Calculated properties

With BEEF-vdW, we obtain for molybdenum diselenide (space group Pa-3) a volume per atom of 21 Å^3/atom.
With BEEF-vdW, we obtain for Y2ZrAs3 (space group I4/mmm) a volume per atom of 23 Å^3/atom.
With HSEsol+SOC, we obtain for La2YO3 (space group P-3m1) a density of states N(E) averaged over approximately EF ± 0.2 eV of 0.410 states/eV per atom.
Calculations on CoRuAu2 (space group I-4m2) (at the lattice parameters of RuRhAu2) with HSE12s (remark: doubtful: the result may have an error that comes from the set-up or the analysis) yield a lowest optical phonon frequency at Γ (imaginary shown as negative) of 119.1 cm-1.
Calculations on Cs2ZnCl2F3 (space group Cmmm) with HSE03 (remark: doubtful: the cell and its end members may not have kept one structure) yield a mixing enthalpy with respect to P4/mmm Cs2ZnF5 and P4/mmm Cs2ZnCl5 of -77.92 meV atom⁻¹.
Calculations on Zn3Al (space group C2/m) with r2SCAN meta-GGA yield a density of states N(E) averaged over approximately EF ± 0.2 eV of 0.265 states/eV per atom and a ⟨vF⟩ of 14.04 10⁵ m/s.
Calculations on nitrogen (space group P-1) with rVV10 yield a lowest optical phonon frequency at Γ (imaginary shown as negative) of 57.85 cm-1.
Calculations on PdTe2 (space group P-3m1) with GGA-PBEsol yield a volume per atom of 24 Å^3/atom. In experiments on it, the volume is 23.90 Å³/atom (113 K, diffraction).
With MEAM (force field), we obtain for body-centered cubic vanadium (ε_[111] = -1.5%, uniaxial) a strain energy of 1.255 meV atom⁻¹ and an applied uniaxial stress (σ > 0 for tension) of -1.923 GPa.
With PET-OMat-S (machine-learned potential), we obtain for CePdP (space group P6_3/mmc) a volume per atom of 20 Å^3/atom.
Calculations on In3GaAl2N6 (space group P3m1) (+1.2% biaxial strain in the (0001) plane) with HSE06 hybrid DFT yield a lowest optical phonon frequency at Γ (imaginary shown as negative) of 58.69 cm-1.
With rev-vdW-DF2, we obtain for Nb2W5 (space group R-3m) (ε_biax = +1% in the (0001) plane) a density of states N(E) averaged over approximately EF ± 0.2 eV of 0.399 states/eV per atom, a strain energy of 4.133 meV atom⁻¹ and a mean in-plane stress σ∥ (positive = tensile) of 4.137 GPa.